{"formula": "NbS2Te2Zr", "case": "freestanding sheet, isotropic in-plane strain of -1.2%", "xc": "DFT-r2SCAN", "average nearest-neighbor distance [Å]": 2.609, "thickness between the outermost atoms [Å]": 3.859, "minimum first-shell distance around Zr [Å]": 2.546, "distance from zirconium to the furthest atom in its first coordination sphere [Å]": 2.546}
{"formula": "tetragonal perovskite O3SnSr", "xc": "DFT-PBE", "remark": "doubtful: it includes the strain energy of another functional's geometry", "ΔE (vs. Pm-3m phase) [meV atom⁻¹]": -32.28}
{"formula": "ordered GaAs0.75P0.25", "sg": "P-43m", "xc": "DFT-PBEsol", "remark": "without LO-TO splitting", "highest optical phonon frequency at Γ [cm⁻¹]": 344}
{"formula": "CoRu2Si6", "sg": "Immm", "xc": "DFT (LDA)", "density of states within about 0.2 eV of the Fermi energy [states/eV per atom]": 0.325}
{"formula": "IrCo2NiAl4", "sg": "Pmmm", "case": "-2.25% biaxial strain in the (001) plane", "xc": "DFT-PBEsol", "distance from cobalt to the furthest atom in its first coordination sphere [Å]": 2.470, "out-of-plane strain normal to (001) [%]": 3.502}
{"formula": "PtS4Sn", "sg": "Imma", "case": "shear strain of +3% between the [100] and [010] directions", "xc": "DFT-PBE", "calculated minimum direct band gap [eV]": 1.084}
{"formula": "cubic HfO3Sn", "xc": "PBE+U", "harmonic mean of the directional hole effective masses [m₀]": 0.403, "G_VRH [GPa]": 82.74, "polycrystalline Young's modulus (Hill) [GPa]": 213.1, "elastic constant C11 [GPa]": 324.9, "elastic constant C12 [GPa]": 88.69}
{"formula": "AlInSe3", "sg": "R-3c", "case": "at 8 GPa", "xc": "DFT-PBEsol", "remark": "doubtful: the gap is so narrow that the bands may be crossed or inverted", "calculated minimum direct band gap [eV]": 0.103}
{"formula": "BrCsI2Sn", "sg": "P4/mmm", "xc": "DFT (LDA)", "frequency of the lowest Γ-point optical mode (negative values denote imaginary frequencies) [cm⁻¹]": -35.01}
{"formula": "Br2O11Te6", "sg": "Cmcm", "case": "shear strain of +4.5% between the [001] and [010] directions", "xc": "MS2", "calculated minimum direct band gap [eV]": 2.785}
{"formula": "InAlSb2", "sg": "P-4m2", "case": "+0.8% uniaxial strain along [001]", "xc": "PBE+D4", "frequency of the lowest Γ-point optical mode (negative values denote imaginary frequencies) [cm⁻¹]": 44.59}
{"formula": "Al2GaLuO6", "sg": "C2/m", "xc": "SevenNet-0+D3(BJ) (machine-learned potential)", "frequency of the lowest Γ-point optical mode (negative values denote imaginary frequencies) [cm⁻¹]": 97.21}
{"formula": "MgMnTe2", "sg": "P-3m1", "xc": "PET-OMat-S (machine-learned potential)", "remark": "not the ground state", "G_VRH [GPa]": 20.18, "polycrystalline Young's modulus (Hill) [GPa]": 52.97, "elastic constant C11 [GPa]": 76.86, "elastic constant C12 [GPa]": 34.25, "elastic constant C13 [GPa]": 30.66, "elastic constant C33 [GPa]": 78.63}
{"formula": "GaGe2SbTe5", "sg": "P3m1", "xc": "rVV10", "volume [A^3/atom]": 30.0}
{"formula": "IrMn3N", "sg": "Pm-3m", "xc": "PET-OMat-S (machine-learned potential)", "formation energy [eV per atom]": -0.28}
{"formula": "Pd2Si", "sg": "I4/mmm", "xc": "DFT-PBE", "volume [A^3/atom]": 15.7, "observed": "Pd2Si (P-62m): volume 13.94 Å³/atom (diffraction)"}
{"formula": "Ta3CN2", "sg": "Amm2", "case": "-3.6% biaxial strain in the (001) plane", "xc": "RPBE", "density of states within about 0.2 eV of the Fermi energy [states/eV per atom]": 0.206}
{"formula": "PdPt3", "sg": "Cmmm", "xc": "EAM (force field)", "volume [A^3/atom]": 14.9}
{"formula": "CoIr", "sg": "R-3m", "case": "-1.6% (0001) biaxial strain", "xc": "PET-OMat-S (machine-learned potential)", "E(ε) − E(0) [meV atom⁻¹]": 10.85, "mean biaxial stress (tension positive) [GPa]": -8.494}
{"formula": "ordered Ta0.5Nb0.5As0.5P0.5", "sg": "Imm2", "case": "-3.6% (010) biaxial strain, out-of-plane dimension fixed", "xc": "PW91", "density of states within about 0.2 eV of the Fermi energy [states/eV per atom]": 0.137}
{"formula": "D03 GaMn3", "xc": "DFT-PBEsol", "remark": "not the ground state", "crystal density [g/cm3]": 8.635, "average nearest-neighbor distance [Å]": 2.447, "a [Å]": 5.651, "mean distance between the manganese site and the 8 closest atoms [Å]": 2.447, "observed": "GaMn3 (D0_3, Fm-3m): a = 5.91 Å (cubic, out-of-plane parameter, film on V (001)); GaMn3 (tetragonal, I4/mmm): density 7184 kg/m³ (300 K, from X-ray cell)"}
{"formula": "ZrTiSi2", "sg": "Cmmm", "xc": "DFT-r2SCAN", "a [Å]": 3.770, "b [Å]": 4.548, "c [Å]": 7.609, "crystal density [g/cm3]": 4.971, "average nearest-neighbor distance [Å]": 2.638}
{"formula": "TaMoSe4", "sg": "Pmmn", "case": "+3% biaxial strain in the (010) plane, other dimensions held", "xc": "PBE+D3(BJ)", "average nearest-neighbor distance [Å]": 2.572, "minimum first-shell distance around Mo [Å]": 2.567, "distance from molybdenum to the furthest atom in its first coordination sphere [Å]": 2.568}
{"formula": "S8Ti5", "sg": "C2/m", "xc": "DFT-r2SCAN", "density of states within about 0.4 eV of the Fermi energy [states/eV per atom]": 0.534}